DFT results

When AlB3N4 (space group Imm2) (under an applied pressure of 4.5 GPa) is calculated with PBE+D3(BJ), the longest Al–X distance (X = first-shell neighbor) is 1.691 Å and the relative volume variation is -9.162 %. When PHF2 (space group P2_12_12_1) (-1.5% isotropic strain within the (001) plane) is calculated with r²SCAN+D3(BJ), the longest F–X distance (X = first-shell neighbor) is 1.613 Å and the lattice strain Δd/d0 of the (001) planes is 0.459 %. When MnNiB2P2 (space group Pm) (+2.4% isotropic strain within the (010) plane) is calculated with LDA, the density of states within about 0.2 eV of the Fermi energy is 0.602 states/eV per atom, the degree of spin polarisation around EF is -3.27 % and the largest atomic spin magnetic moment is 1.195 Bohr magnetons. When monoclinic HfO2 (-0.75% isotropic strain within the (001) plane) is calculated with PBEsol, the computed minimum direct band gap is 4.053 eV. As measured, unstrained HfO2 (monoclinic, P21/c) has a smallest direct gap of 5.61 eV (powder, 300 K, diffuse reflectance). We ran PBE on RbLiCu2Te2 (rubidium lithium copper telluride) (space group P-3m1) and found that its frequency of the lowest Γ-point optical mode (negative values denote imaginary frequencies) is 25.94 1/cm. When CdZnTe2 (cadmium zinc telluride) (space group P-4m2) (-3% isotropic strain within the (001) plane) is calculated with PBE (remark: doubtful), the static k value is 12.4. We ran SevenNet-l3i5 (machine-learned potential) on WZ InP (+0.8% [1-100] uniaxial strain) (remark: without LO-TO splitting) and found that its highest phonon wavenumber at q = 0 (without LO–TO splitting) is 330 1/cm. As measured, InP (F-43m) has a highest zone-centre phonon of 304 cm⁻¹ (at room temperature, by Raman scattering, on a single crystal). When NiCrO4 (nickel chromium oxide) (space group Cmcm) (+1.6% isotropic strain within the (001) plane) is calculated with LDA, the largest atomic spin magnetic moment is 1.033 Bohr magnetons, the E(ε) − E(0) is 3.472 meV per atom and the average in-plane normal stress (+ tensile, − compressive) is 3.617 GPa. When Sr3Ir2O7 (strontium iridium oxide) (space group C2/m) is calculated with PBEsol, the cell length a is 5.473 Å, the c-axis length is 10.58 Å, the ρ_calc is 7.981 g cm⁻³, the mean nearest-neighbour distance is 2.110 Å and the β angle of the conventional unit cell is 104.5 °. When In3GaP2As2 (space group Cm) (uniaxial ε_[010] = +1%, ε⊥ = 0) is calculated with MACE-MPA-0 (machine-learned potential), the E(ε) − E(0) is 0.854 meV per atom and the uniaxial tensile stress (negative in compression) is 1.020 GPa. When Co3NiCu3Zn (space group P-6m2) (at 8 GPa) is calculated with PBEsol, the density of states within about 0.2 eV of the Fermi energy is 0.800 states/eV per atom, the degree of spin polarisation around EF is -51.78 % and the largest atomic spin magnetic moment is 1.492 Bohr magnetons. We ran PBEsol on rock salt TaC and found that its density of states within about 0.2 eV of the Fermi energy is 0.313 states/eV per atom and its average Fermi velocity is 9.595 10⁵ m/s. When WCr2B3 (tungsten chromium boride) (space group Amm2) is calculated with SevenNet-0 (machine-learned potential), the formation energy per atom is -0.56 eV/atom. We ran PBEsol on Ti4Si3Ge (space group P2/m) (+1.5% [100] uniaxial strain) and found that its density of states within about 0.2 eV of the Fermi energy is 0.525 states/eV per atom, its E(ε) − E(0) is 1.256 meV per atom and its uniaxial tensile stress (negative in compression) is 1.625 GPa. We ran r²SCAN+rVV10 on BaO (barium oxide) (space group P4/nmm) and found that its frequency of the lowest Γ-point optical mode (negative values denote imaginary frequencies) is 114.7 1/cm. We ran MACE-MPA-0 (machine-learned potential) on TiMoCN (space group P3m1) and found that its bulk elastic modulus is 317 GPa.